DFT results

formula & symmetry & system & theory & remark & result & experiment \\
\hline
K₂WO₄ & #12 & under 3 GPa pressure & DFT (PBEsol) & - & maximum first-shell bond length around oxygen 1.796 Å; volumetric strain -8.011 % & - \\
PdNi2 & P-3m1 & - & DFT (PBEsol) & - & ⟨vF⟩ 2.569 10⁵ m/s; spin polarization around the Fermi energy -76.54 %; G_VRH 88.71 GPa; Hill-averaged Young's modulus 233.6 GPa; elastic tensor component C11 348.5 GPa; elastic tensor component C12 155.6 GPa & - \\
MnCo₃ & #12 & - & MEAM (force field) & - & G_VRH 72.20 GPa; Hill-averaged Young's modulus 191.9 GPa; isotropic Poisson ratio (VRH) 0.329; speed of sound (longitudinal, polycrystalline) 5.748 km s⁻¹; polycrystalline transverse sound velocity 2.900 km s⁻¹; elastic Debye temperature θD 432.6 K & - \\
LiAgTe & #216 & - & MACE-MPA-0 (machine-learned potential) & - & bulk modulus 36 GPa & - \\
FeBr2 & - & sheet, +2% biaxial strain in its plane & DFT (r2SCAN) & without LO-TO splitting & highest optical phonon frequency at Γ 224 cm⁻¹ & - \\
Be & P63/mmc & - & DFT (LDA) & - & electronic density of states near the Fermi level (within about 0.2 eV) 0.056 states/eV per atom & - \\
Sb₂Te₃ & #166 & - & PBE+D3 & - & frequency of the lowest Γ-point optical mode (negative values denote imaginary frequencies) 56.77 cm⁻¹ & - \\
Hf2GeSiO8 & P3m1 & - & PBE0@PBE & - & computed E_gap 6.3 eV & - \\
Li2TaNbO6 & R3 & +2.4% uniaxial strain along [1-100] & DFT (PBEsol) & - & computed E_gap 3.4 eV & - \\
GeS & #186 & - & rev-vdW-DF2 & - & mean atomic volume 25 Å³/atom & GeS (Pnma): volume 20.54 Å³/atom (diffraction) \\
WMoS₂Se₂ & #6 & +3% biaxial strain in (001), no Poisson relaxation & r²SCAN+D3(BJ) & - & computed Eg^dir 0.979 eV & WMoS2Se2 (alloy, P63/mmc): optical gap 1.74 eV (nanostructure, UV-Vis absorbance) \\
W₃Mo₃Co₇ & #160 & ε_[0001] = +2%, uniaxial & PET-OMat-S (machine-learned potential) & - & mean atomic volume 13 Å³/atom & - \\
PdPtSi₂ & #31 & under biaxial strain of +2% in the (001) plane & DFT (r2SCAN) & - & length of lattice vector a 3.635 Å; b 5.691 Å; lattice constant c 5.900 Å; density ρ 9.733 g/cm^3; average distance from each atom to its closest neighbor 2.432 Å; minimum first-shell distance around Pd 2.419 Å & - \\
CoCuAl₆ & #187 & - & DFT (LDA) & - & E_form -0.2 eV/atom & - \\
shandite Co₃Sn₂S₂ & - & under biaxial strain of -3% in the (112̄0) plane & DFT (LDA) & - & electronic density of states near the Fermi level (within about 0.2 eV) 0.635 states/eV per atom; spin polarization around the Fermi energy 4.92 %; largest single-site spin moment (m_max) 0.184 μ_B; energy relative to the unstrained structure 21.13 meV/atom; average in-plane stress (σxx + σyy)/2 (tensile > 0) -7.896 GPa & unstrained Co3Sn2S2 (rhombohedral shandite, R-3m): ordered moment 0.3 μB (for Co, earlier transport measurements as cited) \\
Er3Ni7B2 & P63/mmc & - & DFT (PBE) & - & E_form -0.5 eV/atom & - \\
Ba₄BiSb & #107 & under biaxial strain of -1% in the (001) plane & DFT (r2SCAN) & - & length of lattice vector a 5.226 Å; lattice constant c 19.23 Å; density ρ 5.564 g/cm^3; average distance from each atom to its closest neighbor 3.599 Å; minimum first-shell distance around Sb 3.567 Å; maximum first-shell bond length around antimony 3.797 Å & - \\
SrCaSn₂O₆ & #225 & under 2.5 GPa pressure & DFT (PBEsol) & - & electron effective mass 0.22 m_e & - \\
CeNO4 & Cmcm & +1.5% uniaxial strain along [100] & DFT (PBE) & - & computed E_gap 0.0 eV & - \\
MgZn₃O₄ & #121 & under biaxial strain of +1.5% in the (100) plane & rigid-ion Morse (force field) & - & energy relative to the unstrained structure 1.111 meV/atom; average in-plane stress (σxx + σyy)/2 (tensile > 0) 0.963 GPa & - \\
SbNi₂AlO₆ & #146 & under biaxial strain of -1% in the (0001) plane & DFT (PBE) & - & mean atomic volume 10 Å³/atom & - \\
HfTiB₂ & #11 & - & DFT (LDA) & - & electronic density of states near the Fermi level (within about 0.2 eV) 0.517 states/eV per atom; G_VRH 185.4 GPa; Hill-averaged Young's modulus 435.3 GPa; isotropic Poisson ratio (VRH) 0.174; speed of sound (longitudinal, polycrystalline) 7.194 km s⁻¹; polycrystalline transverse sound velocity 4.520 km s⁻¹ & - \\
MgCdZn₂S₄ & #156 & P3m1 ordering, 10% unlike pairs & PET-OMat-S (machine-learned potential) & - & total energy minus that of the P3m1 configuration in which 20% of pairs are unlike 1.304 meV/atom & - \\
GeSi₇C₈ & #156 & - & DFT (r2SCAN) & - & electron effective mass 0.36 m_e & - \\
Ba2BiTaO6 & Fm-3m & - & DFT (LDA) & - & E_form -2.8 eV/atom & - \\
Pb2Mg3As2O2 & I4/mmm & - & WC & - & bulk modulus 67 GPa & - \\
CaC2-type SrC₂ & - & - & DFT (r2SCAN) & - & computed E_gap 2.0 eV & - \\
HfZr4AlN6 & Pm & - & MACE-MPA-0 (machine-learned potential) & - & E_form -1.6 eV/atom & - \\
MoO3 & - & sheet & DFT (LDA) & - & conduction band minimum below the vacuum level 7.0 eV & - \\
EuH2 & P42/mnm & - & DFT (PBEsol) & - & density ρ 5.296 g/cm^3; average distance from each atom to its closest neighbor 2.272 Å; length of lattice vector a 4.978 Å; lattice constant c 3.896 Å; minimum Eu–neighbor distance d_min 2.272 Å & - \\
YScAl₂N₄ & #10 & - & DFT (LDA) & - & mean atomic volume 10 Å³/atom & - \\
TeBr₂ & #136 & constrained to the TeI₂ lattice & rev-vdW-DF2 & - & elastic tensor component C11 1.78 GPa; elastic tensor component C12 1.84 GPa; elastic tensor component C13 0.24 GPa; elastic tensor component C33 22.71 GPa; elastic tensor component C44 -0.09 GPa & - \\